[r2SCAN+rVV10] Mo2Si3 in I4/mmm, tetragonal: volume = 14 Å³ per atom
[r2SCAN meta-GGA] YZn2Ge2 in P-3m1, trigonal: volume = 20 Å³ per atom
[r2SCAN+rVV10] SrAl2Te4 in I422: volume = 33 Å³ per atom
[r2SCAN meta-GGA] Sr2YNbO6 in P21/c: volume = 14 Å³ per atom; vs experiment: volume = 14.05 Å³/atom (293 K, diffraction)